With DFT (PBEsol), we obtain for ScPbIO6 (space group P312) (remark: doubtful: two programs disagree under PBEsol) an extinction coefficient at 589 nm of 0.497.
Calculations on a 2D sheet of Sn2SeTe (isotropic in-plane strain of +2%) with hybrid DFT (HSE06) yield a calculated smallest direct gap of 1.437 eV, a hole mass (harmonic mean over directions) of 0.296 m_e, an energy relative to the unstrained cell of 5.784 meV/atom and a mean in-plane stress, positive in tension of 0.820 N/m.
Calculations on MgSnS2 (space group Pmmm) with DFT (r2SCAN) yield a volume of 21 Å³/atom.
With DFT (PBEsol), we obtain for RbMgAuTe2 (space group I-4m2) (remark: doubtful: the cell is unstable against strain in DFT) an elastic constant C11 of 60.12 GPa, an elastic constant C12 of 9.93 GPa, an elastic constant C13 of 14.77 GPa, an elastic constant C33 of 37.20 GPa and an elastic constant C44 of -21.69 GPa.
Calculations on orthorhombic lanthanum tantalate (uniaxial strain ε = -3% along [100]) with SevenNet-0+D3(BJ) (machine-learned potential) yield a volume of 14 Å³/atom. Experimentally, unstrained LaTaO4 (Cmc21) has a volume of 13.72 Å³/atom (diffraction).
With DFT (PBEsol), we obtain for NaK2SbO4 (space group I-4) (remark: doubtful) a hole mass (harmonic mean over directions) of 8.073 m_e.
With DFT (PBEsol), we obtain for Pd4Si (space group P4/nmm) (+1.2% shear deformation between [100] and [001]) a density of states within about 0.2 eV of the Fermi level of 0.393 states/eV per atom, an energy relative to the unstrained cell of 0.386 meV/atom and a shear stress of 0.692 GPa.
With DFT (r2SCAN), we obtain for Al2NiCuCo4 (space group Cmmm) a net magnetic moment of 0.8 μB/atom.
Calculations on PtLa (space group P6_3/mmc) with DFT (r2SCAN) yield a density of states within about 0.2 eV of the Fermi level of 0.551 states/eV per atom, a mean Fermi velocity of 6.009 10⁵ m/s, a shear modulus (Hill average) of 23.01 GPa, a Young's modulus (Hill average) of 63.43 GPa, an elastic constant C11 of 119.8 GPa and an elastic constant C12 of 84.07 GPa.
With TPSS, we obtain for Ti2RuO6 (space group P312) (+1.5% isotropic strain within the (0001) plane) a net magnetic moment of 0.2 μB/atom.
Calculations on WNiSe4 (space group P2/c) (uniaxial strain ε = -0.75% along [100]) with hybrid DFT (HSE06) yield a density of states within about 0.4 eV of the Fermi level of 0.470 states/eV per atom.
Calculations on BiNbSc (space group I4/mmm) with optPBE-vdW yield a formation energy of -0.3 eV/atom.
Calculations on TiSi (space group Cmmm) with DFT-LDA yield a volume of 14 Å³/atom.
Calculations on LaInCu2Te4 (space group P2/m) with DFT (PBEsol) yield a calculated band gap of 0.0 eV.
Calculations on PF3 (space group Ama2) with QSGW yield a calculated smallest direct gap of 11.57 eV.
With TASK, we obtain for TiAu2K2Se4 (space group C222) a mean electron effective mass of 0.88 m_e.
Calculations on Ti3IrN (space group Pm-3m) with vdW-DF-C09 yield a density of states within about 0.2 eV of the Fermi level of 0.760 states/eV per atom.
Calculations on 1T-Sc2CCl2 with DFT-LDA yield a volume of 17 Å³/atom.
With DFT (PBEsol), we obtain for TiZr2HfO8 (space group C222) (+3% isotropic strain within the (010) plane) (remark: without LO-TO splitting) a highest zone-center phonon frequency of 759 cm-1.
Calculations on Y8C2BiSb3 (space group Amm2) with r2SCAN+SOC yield a volume of 26 Å³/atom.
With TASK, we obtain for Co2PtNi3 (space group P3m1) a density of states within about 0.2 eV of the Fermi level of 1.074 states/eV per atom, a spin polarisation near the Fermi level of -76.07 % and a largest spin moment on one atom of 2.038 μB.
Calculations on PbSiC3 (space group R3m) with r2SCAN+rVV10 yield a volume of 13 Å³/atom.
Calculations on hcp nickel (-1% isotropic strain within the (10-10) plane) with MACE-MPA-0 (machine-learned potential) (remark: without LO-TO splitting) yield a highest zone-center phonon frequency of 296 cm-1.
With SCAN, we obtain for gallium ferrite (FeGaO3) (space group P6_3/mmc) a net magnetic moment of 1.0 μB/atom. As measured, FeGaO3 (orthorhombic Pc2_1n, Pna21) has a saturation moment per atom of 0.09 μB (ceramic, 5 K, vibrating sample magnetometry).
Calculations on NiCu2Ir (space group I4/mmm) ((100) biaxial strain, ε_∥ = -2.4%, ε_⊥ = 0) with DFT (PBEsol) yield a calculated band gap of 0.0 eV.
With EAM (force field), we obtain for Cu2Ni2Co3 (space group C2/m) (remark: without LO-TO splitting) a highest zone-center phonon frequency of 288 cm-1.
Calculations on SnTi3 (space group Pm-3m) (+2.4% isotropic strain within the (110) plane) with rev-vdW-DF2 yield a volume of 18 Å³/atom.
Calculations on BiLa2As (space group P4/mmm) with LDA+SOC yield a density of states within about 0.2 eV of the Fermi level of 0.129 states/eV per atom.
With DFT (PBEsol), we obtain for Sn2PbS3 (space group P-3m1) (using the PbSn2Se3 cell parameters) (remark: without LO-TO splitting) a highest zone-center phonon frequency of 207 cm-1.
Calculations on ZrSc2PbO6 (space group R32) with DFT (PBEsol) yield a formation energy of -2.9 eV/atom.
Calculations on Ba2Sr2Se3Te (space group Pmmm) with hybrid DFT (HSE06) yield a calculated band gap of 2.6 eV.
With DFT (PBEsol), we obtain for Y2CuZn4Ga3 (space group P-4m2) a lowest optical phonon at the zone centre (negative if imaginary) of 55.23 cm⁻¹.